Computed values

Q: What does LDA give for MoP (P-6m2) (+3% biaxial strain in the (11-20) plane) (remark: without LO-TO splitting)?
A: The highest zone-center phonon is 389 cm⁻¹.
In the lab, unstrained MoP (P-6m2) shows a highest zone-centre phonon of 409 cm⁻¹ (single crystal, Raman at room temperature).

Q: What does r²SCAN give for rhombohedral Ir-Ni-Ag compound IrNi2Ag (R-3m) (remark: without LO-TO splitting)?
A: The highest zone-center phonon is 252 cm⁻¹.

Task: estimate the Stillinger-Weber (force field) result for monoclinic Cd4S3Te (Cm) (uniaxial strain ∥ [100]: -0.5%) (remark: without LO-TO splitting).
Answer: highest zone-center phonon 368 cm⁻¹

Q: What does r²SCAN give for rhombohedral AuAlTe2 (gold aluminum telluride) (R-3m) (remark: without LO-TO splitting)?
A: The highest zone-center phonon is 303 cm⁻¹.

Task: estimate the GGA-PBEsol result for CsPbIrH6 (P3m1) (remark: without LO-TO splitting).
Answer: highest zone-center phonon 2029 cm⁻¹

Q: What does r²SCAN give for tetragonal RuPd2NiGe2 (ruthenium palladium nickel germanide) (P-4m2) (uniaxial strain ∥ [001]: +1.5%) (remark: without LO-TO splitting)?
A: The highest zone-center phonon is 276 cm⁻¹.

Task: estimate the AM05 result for NiAs-type barium monoxide (+2% equibiaxial strain in (10-10), other strain components zero) (remark: without LO-TO splitting).
Answer: highest zone-center phonon 405 cm⁻¹
As measured, unstrained BaO (Fm-3m) has a highest zone-centre phonon of 146 cm⁻¹ (infrared TO mode).

Q: What does HSE give for Hf3Cu2 (I4/mmm) (at 4 GPa) (remark: without LO-TO splitting)?
A: The highest zone-center phonon is 188 cm⁻¹.